DFT results

GGA-PBEsol gives Ce2CoRuSi2 in P-4m2 (remark: doubtful) a density of states N(E) averaged over approximately E_F ± 0.2 eV of 1.968 states/eV per atom.
rMGGAC gives Rb2GeBr3Cl2I in Cm (Cm ordering, 60% unlike pairs) a median photon energy of the optical transitions of 8.846 eV.
SCAN+rVV10 predicts that Sn4AtI7 in Cm (remark: doubtful: it includes the strain energy of another functional's geometry) has an enthalpy of formation of -0.7 eV per atom.
HSE gives Mg3S2Te in P6_3mc a calculated energy band gap of 2.4 eV.
HSE predicts that Fe11Si5 in Pm-3m has a net magnetic moment μ of 1.8 μB per atom.
r²SCAN gives Hf6TlGaN in F-43m an enthalpy of formation of -0.5 eV per atom.
r²SCAN gives Pd3Al7 in Im-3m an enthalpy of formation of -0.6 eV per atom.
rVV10 gives C14H4S12 in P-1 ((010) plane strained biaxially by +1.2%) a calculated direct gap E_g,dir of 1.044 eV.
HSE predicts that ZnCdHg3S2Te3 in Pm ((001) plane strained biaxially by -0.5%) has a calculated energy band gap of 0.0 eV.
rev-vdW-DF2 predicts that InC4S2F2 in P-1 has a density of states N(E) averaged over approximately E_F ± 0.4 eV of 0.119 states/eV per atom.
SCAN+rVV10 gives CaEuFe4Si4 in Cmmm ((010) plane strained biaxially by -3%) (remark: doubtful: the average over energy may be far from the value at the Fermi level itself, and can even change the other way) a density of states N(E) averaged over approximately E_F ± 0.2 eV of 0.861 states/eV per atom.
GGA-PBEsol gives NaCaTiBiO6 in F-43m an enthalpy of formation of -2.1 eV per atom.
rSCAN predicts that RuNi3SiGe in P-6m2 has a density of states N(E) averaged over approximately E_F ± 0.2 eV of 0.609 states/eV per atom.
PET-OMat-S (machine-learned potential) gives Sc2MnIr3 in P-3m1 a Hill-averaged shear modulus G_H of 79.08 GPa, a Young's modulus (Voigt–Reuss–Hill average) of 205.0 GPa, a C11 of 281.6 GPa, a C12 of 114.8 GPa, a C13 of 104.0 GPa and a C33 of 297.5 GPa.
v2-sregTM gives Rb2BaCd2S4 in C2/m (remark: doubtful) a directional harmonic mean hole mass ⟨1/m_h*⟩⁻¹ of 1.404 m0.
SOGGA11 predicts that K3Ag3SbAs in R3m (at 6 GPa) has a volume of 27 Å^3/atom.
GGA-PBEsol gives Ca4TiN4 in P-1 (ε = -3% along [001], all other strain components zero) a calculated direct gap E_g,dir of 1.780 eV.
GGA-PBEsol predicts that Al3Sb2As in Cmcm (uniaxial strain ε = +1.2% along [001]) has a density of states N(E) averaged over approximately E_F ± 0.4 eV of 0.367 states/eV per atom, an energy difference ΔE with respect to the unstrained lattice of 0.851 meV per atom and a longitudinal stress in uniaxial tension (+) or compression (−) of 1.036 GPa.
r²SCAN+D3(BJ) predicts that GeH2Br2 in C2/c (remark: doubtful) has a directional harmonic mean hole mass ⟨1/m_h*⟩⁻¹ of 2.335 m0.
HISS+SOC predicts that BaSrZrTaO6 in P4/nmm has a calculated energy band gap of 0.0 eV.
GGA-PBEsol predicts that GdZn2SiGe in P4/mmm has a volume of 18 Å^3/atom.
rigid-ion Morse (force field) predicts that ordered Sn0.5Si0.5O2 in P312 ((0001) plane strained biaxially by +3%) has an energy difference ΔE with respect to the unstrained lattice of 13.78 meV per atom and a mean biaxial stress (tension positive) of 3.445 GPa.
MACE-MPA-0+D3(BJ) (machine-learned potential) gives Ba2Pd2SeS3 in C2 an enthalpy of formation of -1.3 eV per atom.
GGA-PBEsol predicts that MnCoB2 in Pmc2_1 (under 6 GPa pressure) has a net magnetic moment μ of 0.5 μB per atom. Experimentally, Co0.5Mn0.5B (alloy, Pnma) at ambient pressure has a saturation moment per atom of 0.4245 μB (VSM).
r²SCAN predicts that B11 TiAu in P4/nmm ((110) plane strained biaxially by -1.5%) has a volume of 17 Å^3/atom. Experimentally, unstrained TiAu (Pm-3m) has a volume of 17.23 Å³/atom (diffraction).
r²SCAN gives MnFe3P4 in Pmm2 a lowest q = 0 optical phonon frequency ν_opt (minus sign if imaginary) of -166.5 1/cm.
GGA-PBEsol gives CdBH5 in C2/c an enthalpy of formation of 0.1 eV per atom.
MACE-MPA-0 (machine-learned potential) gives LaCe2Sn3Bi6 in C2/m (+1% uniaxial strain along [010]) a volume of 30 Å^3/atom.
PET-OMat-S (machine-learned potential) predicts that Zr2Ti3Cr in R-3m has a lowest q = 0 optical phonon frequency ν_opt (minus sign if imaginary) of -36.08 1/cm.
r²SCAN predicts that Gd6TaO12 in R-3 has a volume of 14 Å^3/atom.
LDA predicts that C7H5NS5 in P-1 (remark: doubtful: it includes the strain energy of another functional's geometry) has an enthalpy of formation of 0.1 eV per atom.
optB88-vdW predicts that C4H9PO4S in Pc has an electron effective mass of 2.79 m0.